WRu6Ti5 in Cmmm
functional: r²SCAN-L
calculated energy gap: 0.0 eV

wolframite-type nickel(II) molybdate
functional: DFT (r2SCAN)
maximum site-projected spin moment: 1.638 μB
observed: NiMoO4 (C2/m): ordered moment 1.45 μB (for Ni, 1.5 K, neutron powder diffraction)

TiNiAl3 in P3m1, no. 156
functional: DFT (r2SCAN)
electronic density of states near the Fermi level (within about 0.2 eV): 0.655 states/eV per atom

Na2GeI4 in I4/mmm, no. 139
functional: DFT-PBEsol
average volume per atom: 38 Å³ per atom

Nb3Mo2Al in P4/mmm, no. 123
functional: MACE-MPA-0 (machine-learned potential)
elastic stiffness constant C44: 41.24 GPa
ν (Hill average): 0.353
polycrystalline P-wave velocity: 5.690 km s⁻¹
v_t (polycrystal): 2.715 km s⁻¹
Debye temperature Θ_D from the average sound velocity: 354.6 K

TaFeB in Cmcm, at 8 GPa
functional: hybrid DFT (HSE06)
calculated energy gap: 0.0 eV

B2Al4N3As3 in Cm
functional: PET-OMAD-S (machine-learned potential)
lowest optical-branch frequency at the BZ center (negative for an imaginary mode): -261.3 1/cm

NiRu4Al5 in P3m1, no. 156
functional: DFT-PBEsol
average volume per atom: 14 Å³ per atom

MnPdP in P4/nmm
functional: DFT-PBEsol
total magnetic moment per atom: 0.7 μ_B/atom

Bi2S3 in Pccn, +1.6% biaxial strain in the (001) plane
functional: DFT (r2SCAN)
average volume per atom: 30 Å³ per atom
observed: unstrained Bi2S3 (Pnma): volume 25.36 Å³/atom (diffraction)

In5GaSb6 in C222, no. 21, +2% (010) biaxial strain
functional: DFT (r2SCAN)
average volume per atom: 35 Å³ per atom

zinc tungsten oxide in I4_1/a, no. 88
functional: WC
calculated energy gap: 2.1 eV